HSEsol run on Bi2CdS4, two-dimensional crystal finished: calculated min. direct gap = 2.136 eV
GFN1-xTB (tight binding) run on ordered Sn0.0625Si0.4375Ge0.5 in P-4m2 finished: calculated min. direct gap = 0.268 eV
HSE06@PBE run on O3SiZn in R32, +2% (0001) biaxial strain finished: calculated min. direct gap = 5.039 eV
DFT (PBE) run on cubic Rb2SiF6 in Fm-3m, -0.5% uniaxial strain along [001] finished: calculated min. direct gap = 6.956 eV
HSE06@PBE run on BaGa2Si2O8 in P-3 finished: calculated min. direct gap = 6.191 eV
mBJ run on InN4ScY2 in I4/mmm, +1% (110) biaxial strain finished: calculated min. direct gap = 1.202 eV
GFN1-xTB (tight binding) run on ordered Ge0.2Si0.8C in I-4m2, +1.6% (001) biaxial strain finished: calculated min. direct gap = 2.253 eV
HSE06 hybrid DFT run on Sn5Si3 in P-43m finished: calculated min. direct gap = 0.412 eV
HSE06@PBE run on Cd2MgS3 in P63mc, +1% (10-10) biaxial strain finished: calculated min. direct gap = 2.411 eV
PBE+U run on PbTi2SnO6 in Fm-3m finished: calculated min. direct gap = 1.277 eV
HSE06@PBE run on AlGa5In2P8 in P3m1, +3% [1-100] uniaxial strain finished: calculated min. direct gap = 1.191 eV
HSEsol run on luzonite-type In3GaAs4 in P-43m finished: calculated min. direct gap = 0.694 eV; vs lab value: In0.75Ga0.25As (alloy, F-43m): band gap 0.57 eV (12 K, band-to-band photoluminescence peak)